{"formula": "Cs4TiSnI12", "sg": "R-3m", "xc": "MACE-MPA-0 (machine-learned potential)", "C44 [GPa]": 2.80}
{"formula": "Se3 Te1 W2", "sg": "P3m1, #156", "case": "P3m1 order with 24% unlike pairs", "xc": "PBE+D3(BJ)", "a-axis lattice constant [Å]": 3.333, "c-axis length [Å]": 13.03, "mass per unit volume [g/cm^3]": 9.700, "mean nearest-neighbour (NN) spacing [Å]": 2.570}
{"formula": "Ge5 Si7", "sg": "Pmm2, #25", "xc": "PET-OMAD-S (machine-learned potential)", "ΔHf [eV atom⁻¹]": 0.0}
{"formula": "beta-HgS", "xc": "PBE0", "calculated band gap [eV]": 0.6, "observed": "HgS (F-43m): optical gap = 0.54 eV (film, absorption edge from transmission and reflection)"}
{"formula": "Nb1 Si8 Ti3", "sg": "Pmm2, #25", "xc": "RPBE", "N(E) within ~0.4 eV of EF [states/eV per atom]": 0.356}
{"formula": "Al1 Ru2 Ta1", "sg": "P4/mmm, #123", "xc": "r2SCAN meta-GGA", "N(E) within ~0.2 eV of EF [states/eV per atom]": 0.201, "average electron speed at the Fermi level [10⁵ m/s]": 5.041, "shear modulus (VRH average) [GPa]": 135.0, "Hill-averaged Young's modulus [GPa]": 342.2, "C11 [GPa]": 439.3, "C12 [GPa]": 151.3}
{"formula": "Bi3 O9 Ta1 V1", "sg": "P21, #4", "xc": "PBE+U", "maximum local spin moment [μ_B]": 1.020}
{"formula": "Cu2 K1 O4 Rb1", "sg": "Amm2, #38", "case": "-1.6% biaxial strain in the (001) plane", "xc": "DFT (PBEsol)", "longest Rb–neighbour distance in the first coordination sphere [Å]": 2.849, "(001) out-of-plane strain [%]": 1.243}
{"formula": "MgRh4O8", "sg": "R3m", "xc": "MACE-MPA-0 (machine-learned potential)", "shear modulus (VRH average) [GPa]": 28.47, "Hill-averaged Young's modulus [GPa]": 78.82, "C11 [GPa]": 174.3, "C12 [GPa]": 108.3, "C13 [GPa]": 84.98, "C33 [GPa]": 135.1}
{"formula": "C2 Cr1 Ta3", "sg": "P63/mmc, #194", "xc": "MACE-MPA-0 (machine-learned potential)", "shear modulus (VRH average) [GPa]": 97.55, "Hill-averaged Young's modulus [GPa]": 256.8, "C11 [GPa]": 385.6, "C12 [GPa]": 219.4, "C13 [GPa]": 137.2, "C33 [GPa]": 355.7}
{"formula": "Nb1 O6 Sr2 Ti1", "sg": "P4/mmm, #123", "xc": "DFT-LDA", "mean atomic volume [Å^3/atom]": 12}
{"formula": "Mo1 N3 Ti2", "sg": "P-3m1, #164", "xc": "DFT (PBE)", "N(E) within ~0.2 eV of EF [states/eV per atom]": 0.525, "shear modulus (VRH average) [GPa]": 145.8, "Hill-averaged Young's modulus [GPa]": 375.6, "C11 [GPa]": 477.0, "C12 [GPa]": 169.2, "C13 [GPa]": 232.4}
{"formula": "Al1 B1 N2", "sg": "P3m1, #156", "xc": "HSE06@PBE", "calculated band gap [eV]": 5.5}
{"formula": "Bi1 Mo2 O6 Tl1", "sg": "Pmm2, #25", "case": "-1.5% biaxial strain in the (100) plane", "xc": "DFT-LDA", "N(E) within ~0.2 eV of EF [states/eV per atom]": 0.306}
{"formula": "Nb1 O6 Pb2 Sc1", "sg": "Pmm2, #25", "xc": "DFT (PBE)", "longest Nb–neighbour distance in the first coordination sphere [Å]": 2.038}
{"formula": "Co3 Fe3 Pt2", "sg": "Pmmm, #47", "xc": "MACE-MPA-0 (machine-learned potential)", "ΔHf [eV atom⁻¹]": -0.1}
{"formula": "β-BiI", "sg": "C2/m, #12", "case": "started as C2/m (form 1)", "xc": "r2SCAN+D3(BJ)", "remark": "doubtful: it includes the strain energy of another functional's geometry", "ΔHf [eV atom⁻¹]": -0.5, "observed": "formation enthalpy = -13.33 kcal/mol (298 K)"}
{"formula": "Ti2N2ClBr", "sg": "Pmm2", "xc": "PBE+D3(BJ)", "remark": "without LO-TO splitting", "highest-frequency Γ mode without LO–TO splitting [cm^-1]": 646}
{"formula": "Ge3 Se2 Sn1 Te2", "sg": "Pm, #6", "case": "-2% biaxial strain in the (001) plane", "xc": "rev-vdW-DF2", "a-axis lattice constant [Å]": 4.199, "cell length b [Å]": 4.066, "c-axis length [Å]": 12.13, "mass per unit volume [g/cm^3]": 6.056, "mean nearest-neighbour (NN) spacing [Å]": 2.695, "min. Se–1NN distance [Å]": 2.571}
{"formula": "Ir1 Ni2 Pt1 Si4", "sg": "Pm, #6", "xc": "r2SCAN meta-GGA", "mean atomic volume [Å^3/atom]": 13}
{"formula": "Nb1 O6 Pb2 Ti1", "sg": "P4/mmm, #123", "xc": "MACE-MPA-0 (machine-learned potential)", "minimum optical phonon frequency ω_min at the Γ point (imaginary modes negative) [cm^-1]": -71.94}
{"formula": "As5 In6 Sb1", "sg": "P3m1, #156", "xc": "DFT (PBEsol)", "mean atomic volume [Å^3/atom]": 29}
{"formula": "Cd1 O6 Zn5", "sg": "P3m1, #156", "case": "-0.5% biaxial strain in the (0001) plane", "xc": "DFT (PBE)", "remark": "doubtful: the gap is so narrow that the bands may be inverted", "average electron effective mass [m₀]": 0.08}
{"formula": "Pb2TaSnO6", "sg": "Fm-3m", "xc": "MACE-MPA-0 (machine-learned potential)", "minimum optical phonon frequency ω_min at the Γ point (imaginary modes negative) [cm^-1]": -152.0}